Calculated properties

compound, symmetry, case, lab value, functional, remark, volume [Å³/atom]
CrCo5, Cmmm, -, -, PBEsol, doubtful, 10
K2TlPO4, #44, +0.75% isotropic strain within the (001) plane, -, MACE-MPA-0 (machine-learned potential), -, 18
ordered Ge2.5Si0.5C2, #44, under 9 GPa, -, PBEsol, -, 13
LaTiNO2, #51, -, -, MACE-MPA-0 (machine-learned potential), -, 12
CuZnHgBS4, #82, -, -, PBEsol, -, 17
La6CuAuAl6Si4, P-62m, -, -, r2SCAN, -, 22
IrAsTe, #29, uniaxial strain ∥ [010]: -1.5%, -, PET-MAD-S 1.6 (machine-learned potential), -, 20
V8Nb, #139, -, -, PBEsol, -, 13
MnFe11Ir4, #221, -0.8% isotropic strain within the (001) plane, -, PBEsol, -, 12
ilmenite-type zinc metatitanate, #148, uniaxial strain ∥ [0001]: +1%, -, PBEsol, -, 10
γ′-trinickel aluminide, #221, -, -, PBEsol, -, 11
carbon diselenide, #64, under 3 GPa, -, r²SCAN+D3(BJ), -, 23
ScCrW4, Cm, at 6 GPa, -, PET-OMAD-S (machine-learned potential), -, 15
molybdenum, -, -, volume = 15.57 Å³/atom (diffraction), r²SCAN-L, -, 16
La3Ni2Ge2, #71, -, -, HSE06, -, 24
CoNi3Cu2, P3m1, -, -, PBEsol, -, 11
ordered MgSn0.5Si0.5As2, #121, -, -, PET-MAD-S 1.6 (machine-learned potential), -, 26
cinnabar-type mercury(II) oxide, -, uniaxial strain ∥ [11-20]: +2%, unstrained HgO (Imm2): volume = 16.13 Å³/atom (diffraction), HSE06+D3, doubtful: two programs disagree under rev-vdW-DF2, 17
Ti2PSb, P63/mmc, -, -, PBEsol, -, 17
C4H8N10O8, #2, -, "volume = 9.79 Å³/atom (296 K, diffraction)", r²SCAN+D4, -, 9
Hf2Sn3S2Se8, #156, +3% isotropic strain within the (0001) plane, -, HSE06+D3, -, 27
CsLiTeBr4Cl2, #5, -, -, PET-OMAD-S (machine-learned potential), -, 36
U2RhIn8, P4/mmm, -, -, PET-OMat-S (machine-learned potential), not the ground state, 24
ordered Ga0.2Al0.8P0.4Sb0.5As0.1, #5, +2% isotropic strain within the (001) plane, -, PBEsol, -, 25
IrPb2, #12, -, -, PBEsol, -, 23
HgIn4P4Te, #160, -, -, PET-OMat-S (machine-learned potential), -, 28
AsNi2GaO6, #146, -, -, r2SCAN, -, 10
Sb2Se2Te, #160, -, volume = 28.79 Å³/atom (diffraction), rVV10, -, 30
ScIrTiSi2, #12, -, -, PET-OMat-S (machine-learned potential), -, 16
PtIn2SnO6, R3, -, -, HSE12, -, 13
TiNbAl6, #65, -, -, PBEsol, -, 16
ordered In0.4Al0.6P0.2As0.8, #44, -, -, PET-OMat-S (machine-learned potential), -, 25